In2Ga4Se3S3 [Cm]
functional: DFT-LDA
V/N: 23.7 Å³/atom

Ge₂Ni₃Pd₂PtSi [Pm]
functional: GGA-PBEsol
V/N: 13.2 Å³/atom

Ga₃InP₃Sb [R3m]
functional: GGA-PBE
V/N: 24.3 Å³/atom

CuGaSSe [P4/mmm]
functional: r²SCAN
V/N: 17.0 Å³/atom

Al₂AsN [P4/mmm]
functional: r²SCAN
V/N: 13.5 Å³/atom

Fe₂Ni₃Pt [P4/mmm]
functional: GGA-PBEsol
V/N: 11.6 Å³/atom

Li₂NbO₆Ta [R3]
functional: MACE-MPA-0 (machine-learned potential)
V/N: 11.0 Å³/atom

Y3LuO6 [Cm]
functional: GGA-PBEsol
V/N: 13.1 Å³/atom

CuLa₂O₄ [Fmmm]
functional: MACE-MPA-0 (machine-learned potential)
V/N: 14.7 Å³/atom
measured: volume = 13.65 Å³/atom (diffraction)

fcc Al
functional: EAM (force field)
V/N: 16.6 Å³/atom
measured: volume = 16.60 Å³/atom (diffraction)

GeCSi10 [Cm]
functional: GGA-PBEsol
V/N: 18.5 Å³/atom

AlIn2Ga9Se3S9 [P31m]
functional: PBE+D3(BJ)
V/N: 23.3 Å³/atom

ilmenite-type GeMgO₃
functional: SevenNet-l3i5 (machine-learned potential)
V/N: 10.1 Å³/atom
measured: volume = 9.67 Å³/atom (diffraction)

AgS₂Sc [R3m]
functional: MACE-MPA-0 (machine-learned potential)
V/N: 21.4 Å³/atom

NbBr4 [C2/m]
functional: vdW-DF-cx
V/N: 27.1 Å³/atom
measured: volume = 28.93 Å³/atom (298 K, diffraction)

Co₃Cu₂ [Immm]
functional: GGA-PBE
V/N: 11.3 Å³/atom

HfSSe [P6₃mc]
functional: PBE+D3(BJ)
V/N: 22.7 Å³/atom

Al₄AsN₃ [Amm2]
functional: PET-OMat-S (machine-learned potential)
V/N: 13.3 Å³/atom

Cu₃Ni [Pmmm]
functional: PET-OMat-S (machine-learned potential)
V/N: 11.5 Å³/atom

AuCuIn2 [P-3m1]
functional: PET-OMat-S (machine-learned potential)
V/N: 21.3 Å³/atom

ordered Mg₀.₅Cd₀.₅O [P4/mmm]
functional: MACE-MPA-0 (machine-learned potential)
V/N: 12.0 Å³/atom

HfN₄Nb₂Zr [Pmm2]
functional: PET-MAD-S 1.6 (machine-learned potential)
V/N: 11.2 Å³/atom

ZrOSe [P213]
functional: r²SCAN
V/N: 16.6 Å³/atom

zinc-blende Sn₀.₅Ge₀.₅
functional: GGA-PBE
V/N: 30.6 Å³/atom